Simulation summary

Q: What does r2SCAN give for FeCoNi$_4$Zn$_2$C$_2$ in I4/mmm, No. 139?
A: The DOS within ~0.2 eV of E$_F$ is 0.498 states/eV per atom, the Voigt–Reuss–Hill shear modulus is 98.03 GPa, the Young's modulus E in the Hill approximation is 257.0 GPa, the elastic tensor component C$_{11}$ is 315.7 GPa, the elastic tensor component C$_{12}$ is 215.2 GPa and the elastic tensor component C$_{13}$ is 125.1 GPa.

Task: estimate the PBEsol result for Nd2Co2Al in Immm (remark: doubtful).
Answer: cell volume per atom 18 A^3/atom

Q: What does r2SCAN give for La$_2$Cu$_2$AlGa$_5$ in Amm2, No. 38 (-2.4% strain applied along the [001] axis)?
A: The DOS within ~0.2 eV of E$_F$ is 0.363 states/eV per atom, the energy relative to the unstrained structure is 3.159 meV/atom and the uniaxial stress (tension positive) is -1.985 GPa.

Task: estimate the SCAN result for Cs$_3$OsO$_4$ in I4/mmm, No. 139 (remark: doubtful: it includes the strain energy of another functional's geometry).
Answer: E$_{form}$ -1.5 eV atom⁻¹

Q: What does r2SCAN give for BaNi$_4$O$_8$ in R-3m, No. 166?
A: The net magnetic moment μ is 0.1 μB per atom.

Task: estimate the LDA result for TiCr$_2$S$_6$ in C2/m, No. 12 (-1.5% strain applied along the [010] axis) (remark: doubtful: the run may have ended in a false, metastable or unconverged electronic or spin state).
Answer: DOS within ~0.2 eV of E$_F$ 1.306 states/eV per atom and largest on-site spin moment 0.000 Bohr magnetons

Task: estimate the LDA result for C$_2$H$_5$N$_{11}$O$_2$ in P-1, No. 2 (at 1.5 GPa) (remark: doubtful).
Answer: harmonic mean of the directional hole effective masses 6.650 m_e

Q: What does PBEsol+DMFT give for Cs2NaCoC6N6 in Fm-3m (+1.2% biaxial strain in the (001) plane)?
A: The largest long-lived d-shell local moment in the paramagnetic state is 0.039 Bohr magnetons and the maximum equal-time d-shell moment is 1.256 Bohr magnetons.

Task: estimate the r²SCAN+D3(BJ) result for Mo2TiWS8 in Imm2.
Answer: cell volume per atom 18 A^3/atom

Task: estimate the non-SCC DFTB+LJ (tight binding) result for C$_{26}$H$_{16}$O$_2$ in P2$_1$/c, No. 14 (+2% (010) biaxial strain).
Answer: calculated VBM–CBM gap 2.5 eV

Task: estimate the LDA result for BaLi$_4$Bi$_2$ in R-3m, No. 166.
Answer: harmonic mean of the directional hole effective masses 0.181 m_e

Q: What does r2SCAN give for CoTi3Cu4 in P4mm?
A: The spectral reflectance at 589 nm is 60.88 %, the index of refraction at 589 nm is 2.670, the absorption index k at 589 nm is 3.719 and the index of refraction at 193 nm is 1.021.

Q: What does MACE-MPA-0 (machine-learned potential) give for Sr$_3$Sb$_2$P in P-62m, No. 189?
A: The cell volume per atom is 34 A^3/atom.

Task: estimate the PBEsol result for BaPbHgO2I2 in Cm.
Answer: minimum optical phonon frequency ω$_{min}$ at the Γ point (imaginary modes negative) 42.98 1/cm, ε$_∞$ (isotropic average) 5.796 and static refractive index n(0) averaged over directions 2.407

Q: What does SCAN+rVV10 give for MgPtGa in I4mm, No. 107?
A: The spectral reflectance at 589 nm is 46.59 %, the index of refraction at 589 nm is 2.988, the absorption index k at 589 nm is 2.544, the index of refraction at 193 nm is 1.494 and the absorption index k at 193 nm is 2.210.

Q: What does HSE06 give for tongbaite (chrome carbide)?
A: The cell volume per atom is 8 A^3/atom.
When Cr3C2 (Pnma) is measured, the volume is 8.98 Å³/atom (diffraction).

Task: estimate the r2SCAN result for CdNbPt$_2$ in P4/mmm, No. 123.
Answer: DOS within ~0.2 eV of E$_F$ 0.389 states/eV per atom and average electron speed at the Fermi level 6.450 10⁵ m/s

Q: What does PBEsol give for MnIr2In4 in R-3m (remark: not the ground state)?
A: The bulk modulus K is 136 GPa.

Q: What does MN12-L give for Mg$_2$HfGeO$_6$ in R3, No. 146 (+3.6% strain applied along the [0001] axis)?
A: The calculated direct band gap is 4.894 eV.

Task: estimate the HSE06 result for UAsS in I4/mmm, No. 139 (remark: doubtful: it includes the strain energy of another functional's geometry).
Answer: E$_{form}$ -1.5 eV atom⁻¹

Task: estimate the HSEsol result for B19 MoPt (+3% (001) biaxial strain).
Answer: DOS within ~0.2 eV of E$_F$ 0.525 states/eV per atom and average electron speed at the Fermi level 4.568 10⁵ m/s

Task: estimate the r²SCAN+D3(BJ) result for C$_{16}$H$_{12}$N$_8$Se$_2$ in P-1, No. 2 (at 1.5 GPa) (remark: doubtful).
Answer: conduction-band effective mass 5.43 m_e

Q: What does r²SCAN-L give for YbPd$_2$ in Fd-3m, No. 227?
A: The E$_{form}$ is -0.9 eV atom⁻¹.

Task: estimate the MS-B86bl result for CsRbCu$_2$F$_6$ in I422, No. 97 (at 4 GPa).
Answer: calculated VBM–CBM gap 0.0 eV